Calculated properties

Formula	Symmetry	System	experiment	Theory	Remark	Result
wurtzite BeSe	P63mc	-	BeSe (F-43m): highest zone-centre phonon = 501 cm⁻¹ (film, Raman scattering)	r2SCAN	without LO-TO splitting	top zone-centre optical mode 561 1/cm
P1 Pt1 Sc1	Pnma	-	-	r2SCAN	-	volume per atom 15.8 Å^3/atom
Au2 Si2 Sm1	I4/mmm	-	-	r2SCAN	-	ω_p 5.2 eV; Fermi velocity v_F (rms) 0.90 ×10⁶ m/s; electron–phonon coupling-weighted log-average phonon energy ħω_log 12 meV; ħω̄_2 20 meV; electron-phonon coupling constant λ times mean square phonon energy 140 meV²; phonon energy at 50% of the integrated e-ph coupling strength λ 11 meV
anti-Ruddlesden–Popper Ba4As2O	-	-	-	HSE06+SOC	-	undoped conductivity σ along lattice vector a divided by scattering time τ at 600 K 6.8e-05 ×10¹⁸ per Ω m s; undoped conductivity σ along lattice vector a divided by scattering time τ at 900 K 0.0052 ×10¹⁸ per Ω m s; σ_c/τ (undoped, 600 K) 1.6e-05 ×10¹⁸ per Ω m s; σ_c/τ (undoped, 900 K) 0.0013 ×10¹⁸ per Ω m s
Ir2 Nb1 Sb2 Sc1	Pmn21	-	-	r2SCAN+SOC	The undoped crystal's own electrons and holes change the coefficient by 10 μV/K or more up to 10¹⁸ per cm³ at 600 K and up to 10¹⁹ at 900 K, and the second set's often at heavier doping and lower temperature too. Those values, of which some even have their sign reversed, hang on the gap, and on giving electrons and holes the same relaxation time. HSE06 gives these bands a gap of 0.94 eV	σ_c/τ (undoped, 300 K) 6.8e-05 ×10¹⁸ per Ω m s; σ_c/τ (undoped, 600 K) 0.037 ×10¹⁸ per Ω m s; σ_c/τ (undoped, 900 K) 0.38 ×10¹⁸ per Ω m s
C1 N3 Ti4	P2/c	-	-	PBEsol	-	ω_p 5.5 eV; Fermi velocity v_F (rms) 0.55 ×10⁶ m/s; D(E_F) including both spins 0.37 per eV per atom; EPC constant λ 0.50; electron-phonon coupling parameter for transport 0.61; median phonon energy weighted by α_tr²F(ω)/ω 38 meV
Cr1 O6 Y2	I-42m	-	-	r2SCAN	-	maximum longitudinal piezoelectric stress coefficient 0.80 C/m2; magnitude of the hydrostatic piezoelectric strain constant 0.0 pC/N; piezoelectric voltage constant g_33 maximized over crystal orientation 245 mV m/N; (k_t²)_max 3.2 %; largest effective e_31 of a substrate-clamped film 2.09 C/m2
Sn1 Te1 Zr1	P4/nmm	inner-shell 3d5/2 electrons of Te atoms	-	HSE06	-	XPS binding energy referenced to E_F 570.20 eV
O9 Pb3 Ti1 Zr2	Cm	-	-	r2SCAN	-	formation energy relative to the convex hull 27 meV/atom; cohesive energy (E_coh) 5.99 eV atom⁻¹; volumetric mass density 7.86 g/cm3; formation energy with SOC -2.587 eV atom⁻¹
Cu2CdGeS4	I-42m	electrons	-	r2SCAN+SOC	The undoped crystal's own electrons and holes change the coefficient by 10 μV/K or more up to 10¹⁸ per cm³ at 900 K, and the second set's often at heavier doping and lower temperature too. Those values hang on the gap, and on giving electrons and holes the same relaxation time. r2SCAN usually makes a gap too narrow. HSE06 gives these bands a gap of 1.60 eV	highest power factor normalised by the relaxation time at 300 K with a Seebeck coefficient of magnitude no less than 100 microvolts per K 1.5 ×10¹⁰ W/(m K² s); highest power factor normalised by the relaxation time at 600 K with a Seebeck coefficient of magnitude no less than 100 microvolts per K 4.0 ×10¹⁰ W/(m K² s); highest power factor normalised by the relaxation time at 900 K with a Seebeck coefficient of magnitude no less than 100 microvolts per K 12 ×10¹⁰ W/(m K² s)
ZnIn2Se2S2	C2	-	-	r2SCAN and r2SCAN+rVV10	-	refractive index n for polarisation along θ = 1° from z, φ = 180° from x 2.483; n_b 2.483; n_a 2.529
zinc-blende silicon carbide	-	at 300 K	-	r2SCAN	-	50% thermal conductivity accumulation frequency 196 1/cm; 90% thermal conductivity accumulation frequency 370 1/cm